Simulation summary

crystal	space group	case	method	remark	result	measured
orthorhombic tridymite (SiO2)	C2221	-0.75% uniaxial strain along [100]	PET-MAD-S 1.6 (machine-learned potential)	-	volume per atom 14.7 Å³ per atom	unstrained SiO2 (C2221): volume 15.08 Å³/atom (diffraction)
RuCu2Co2	I4/mmm	in the unit cell of RuRh2Co2	r2SCAN+rVV10	-	net magnetization 0.76 μB per atom	-
InP	-	-	r2SCAN	-	volume per atom 25.7 Å³ per atom	volume 25.41 Å³/atom (diffraction)
hcp Pd	P63/mmc	ε_biax = -1% in the (10-10) plane	PBEsol	-	lowest q = 0 optical phonon frequency ν_opt (minus sign if imaginary) 69.83 cm-1	-
SnTi5N8	R-3m	-	MACE-MPA-0 (machine-learned potential)	-	E_form -1.06 eV/atom	-
In2Ga4As5Sb	P3m1	+2% uniaxial strain along [11-20]	r2SCAN	-	strain energy per atom 2.769 meV atom⁻¹; stress along the uniaxial loading direction (positive for tension) 1.761 GPa	-
TiTaNbCo9	P4mm	-	PBEsol	-	a-axis lattice constant 3.568 angstrom; c 10.68 angstrom; mass density 10.41 g/cc; avg. NN distance r_NN 2.507 angstrom	-
SnSiGe2	Pm	-1% uniaxial strain along [001]	PET-OMAD-S (machine-learned potential)	-	volume per atom 24.4 Å³ per atom	-
Sr3AlNbO7	I4mm	-	SevenNet-l3i5 (machine-learned potential)	-	Hill shear modulus 57.74 GPa; polycrystalline Young's modulus (Hill) 147.1 GPa; single-crystal elastic constant C11 252.0 GPa; single-crystal elastic constant C12 76.56 GPa; single-crystal elastic constant C13 87.18 GPa; single-crystal elastic constant C33 95.14 GPa	-
AuZn	Fd-3m	-	PET-OMat-S (machine-learned potential)	-	lowest q = 0 optical phonon frequency ν_opt (minus sign if imaginary) 88.34 cm-1	-
Ba2RuNbO6	Pmmm	-	SevenNet-0 (machine-learned potential)	-	incompressibility 146 GPa	-
HfTi3Si4	Pmc21	-	PBE	-	E_form -0.76 eV/atom	-
VPd3	Fmmm	-	PBE	-	net magnetization 0.00 μB per atom	-
Ga5As4Sb	R3m	ε_biax = -3% in the (10-10) plane	GFN1-xTB (tight binding)	-	strain energy per atom 15.31 meV atom⁻¹; mean in-plane stress (negative in compression) -3.371 GPa	-
TiWRh2	P4/mmm	-	revPBE	doubtful: it includes the strain energy of another functional's geometry	E_form -0.37 eV/atom	-
MoAl3	P4/mmm	-	r2SCAN	-	mass density 4.723 g/cc; avg. NN distance r_NN 2.747 angstrom; a-axis lattice constant 2.747 angstrom; c 8.242 angstrom; average nearest-neighbor distance at the 12-coordinate Mo site 2.781 angstrom	-
argutite (GeO2)	-	-	r2SCAN0	-	theoretical smallest direct gap 4.741 eV	band gap 4.6 eV (rutile)
BiNiO3	R3c	ferromagnetic order	RPBE	doubtful	highest spin magnetic moment among all atomic sites 0.698 Bohr magnetons	BiNiO3 (P-1): ordered moment 1.76 μB (for Ni, 5 K, neutron powder diffraction)
Zn7S4Se3	R3m	-	PBEsol	-	theoretical electronic band gap 1.38 eV	-
Sc3AlN4	Cmmm	ε_biax = +1.6% in the (001) plane	PBEsol	-	strain energy per atom 7.583 meV atom⁻¹; mean in-plane stress (negative in compression) 7.358 GPa	-
LiInO2	I41/amd	+2.4% biaxial strain in the (001) plane	AM05	-	volume per atom 11.4 Å³ per atom	-
TaNbN2	P-6m2	-	PET-MAD-S 1.6 (machine-learned potential)	-	lowest q = 0 optical phonon frequency ν_opt (minus sign if imaginary) 152.1 cm-1	-
BaSrNb2O6	Fm-3m	-	r2SCAN	-	density of states within about 0.2 eV of the Fermi energy 0.254 states/eV per atom	-
MoSSe	P-6m2	under uniaxial strain of -1% in the [11-20] direction	GFN1-xTB (tight binding)	-	strain energy per atom 0.774 meV atom⁻¹; stress along the uniaxial loading direction (positive for tension) -1.314 GPa	-
Cd3Cu4O7	Imm2	-	r2SCAN	-	mass density 7.166 g/cc; avg. NN distance r_NN 2.013 angstrom; a-axis lattice constant 3.736 angstrom; b-axis lattice constant 26.72 angstrom; c 3.266 angstrom; average nearest-neighbor distance at the 4-coordinate Cu site 1.949 angstrom	-
ottemannite Sn2S3	Pnma	-	rVV10	-	a-axis lattice constant 9.027 angstrom; b-axis lattice constant 3.862 angstrom; c 14.07 angstrom; mass density 4.518 g/cc; avg. NN distance r_NN 2.608 angstrom; shortest Sn–neighbor distance in the first coordination shell 2.548 angstrom	a = 8.878, b = 3.751, c = 14.02 Å (diffraction, on the paper's own axes), density 4.87 g/cm³ (ottemannite, synthetic)
theta-Al2O3	-	-	PBE	-	conduction-band effective mass 0.37 m₀	-
ScInN2	R-3m	ε_biax = -1% in the (0001) plane	PBEsol	without LO-TO splitting	highest phonon wavenumber at q = 0 (without LO–TO splitting) 621 cm-1	-
CdHg5Te6	Pm	-	PBE	without LO-TO splitting	highest phonon wavenumber at q = 0 (without LO–TO splitting) 136 cm-1	-
BaCuSnO4	I4mm	at 8 GPa	r2SCAN	doubtful	density of states within about 0.2 eV of the Fermi energy 0.115 states/eV per atom	-
Zn3Bi2	Pn-3m	-	LDA	doubtful	density of states within about 0.2 eV of the Fermi energy 0.272 states/eV per atom	-
Li2FeO3	Cmc21	-	r2SCAN+rVV10	doubtful: it includes the strain energy of another functional's geometry	E_form -1.83 eV/atom	-